How well do first-principles methods describe C6H10CdN4O8S2 (P21/c)?

### Volume
| source | value | notes |
|---|---|---|
| expt. | 10.65 Å³/atom | 298 K, diffraction |
| r2SCAN+rVV10 | 10.24 Å³/atom | calculated |